First-principles data

MACE-MPA-0 (machine-learned potential) run on VMgBr6 (space group R-3, #148), +1.5% equibiaxial strain in (0001) finished: mean atomic volume = 27.9 Å3/atom
r²SCAN run on Hf2Au4Cd3 (space group P-3m1) finished: E_f = -0.33 eV atom⁻¹
r²SCAN run on Mn3Hf5 (space group P4/mmm, #123) (remark: doubtful: a missing or small moment may come from starting with too little spin, or none) finished: E_f = 0.04 eV atom⁻¹
r2SCAN+D3(BJ) run on C6H16O14 (space group P-1, #2), pressurized to 2 GPa finished: mean atomic volume = 6.8 Å3/atom [experiment: C6H16O14 (P-1) at ambient pressure: volume 7.50 Å³/atom (295 K, diffraction)]
r²SCAN run on Sc2PtPdGa2 (space group P-6m2) finished: density of states within about 0.2 eV of the Fermi energy = 0.399 states/eV per atom
r²SCAN run on CrB-type VB (space group Cmcm, #63), uniaxial ε_[010] = -4.5%, ε⊥ = 0 finished: density of states within about 0.2 eV of the Fermi energy = 0.267 states/eV per atom, average Fermi velocity = 3.915 10⁵ m/s, E_strain = 43.56 meV atom⁻¹, σ (uniaxial, tension positive) = -36.23 GPa
EAM (force field) run on Pt4PdCo2 (space group I4mm, #107) finished: mean atomic volume = 13.8 Å3/atom
WC run on Ga3Sr3Si2SbO14 (space group P321, #150), at the lattice parameters of Ba3Ga3Si2SbO14 finished: calculated lowest direct band-gap energy E_dir = 3.296 eV
SevenNet-0 (machine-learned potential) run on PdK2F3Cl (space group Amm2, #38) finished: E_f = -1.98 eV atom⁻¹
r²SCAN run on half-Heusler SnInLi finished: bulk modulus B0 = 40 GPa
r²SCAN run on Al5Ag4Ni (space group P3m1, #156), -3% equibiaxial strain in (0001) finished: mean atomic volume = 15.1 Å3/atom
r²SCAN run on AgScTeSe (space group P2/m, #10) finished: mass density = 6.094 g/cm^3, mean distance to the closest neighbouring atom = 2.779 Å, cell parameter a = 6.861 Å, length of lattice vector b = 4.083 Å, lattice parameter c = 6.997 Å, β angle of the conventional unit cell = 92.15 °
HSE run on alpha-rhombohedral B, +2.4% (11-20) biaxial strain, out-of-plane dimension fixed finished: calculated electronic band gap = 1.99 eV [experiment: unstrained B (phase not stated): band gap 1.55 eV (298 K)]
GGA-PBEsol run on ScNbNi4Al2 (space group P-6m2) finished: bulk modulus B0 = 157 GPa
r2SCAN+D3(BJ) run on In6TeSe2S3 (space group P3m1), -1% uniaxial strain along [11-20] finished: E_strain = 0.597 meV atom⁻¹, σ (uniaxial, tension positive) = -0.644 GPa
r²SCAN run on Cd2SnSiAs4 (space group I-42m) finished: E_f = -0.15 eV atom⁻¹
PET-OMat-S (machine-learned potential) run on CoMn5 (space group Cmmm, #65) finished: bulk modulus B0 = 132 GPa
DD-RSH-CAM run on NbTlNa2O4 (space group I-42m, #121), +2% equibiaxial strain in (110) finished: calculated lowest direct band-gap energy E_dir = 5.862 eV
SCAN run on ZrSnTi2S8 (space group P3m1, #156) finished: calculated lowest direct band-gap energy E_dir = 0.725 eV
WC run on CoRh4Ta5 (space group P4/mmm, #123) finished: density of states within about 0.2 eV of the Fermi energy = 0.805 states/eV per atom
LDA run on MnTaGe (space group P-62m, #189) finished: net spin moment = 0.19 μB/atom
r²SCAN run on PbPtCoU2 (space group Pmc2_1, #26) (remark: doubtful) finished: density of states within about 0.2 eV of the Fermi energy = 1.286 states/eV per atom, spin polarisation of the electronic states near the Fermi level = 60.19 %, maximum local spin moment = 2.271 Bohr magnetons
TM run on WFe5Si4 (space group P4/mmm, #123) finished: calculated electronic band gap = 0.00 eV
GGA-PBEsol run on MgPbSSe (space group R3m, #160), pressurized to 2 GPa finished: mean atomic volume = 22.2 Å3/atom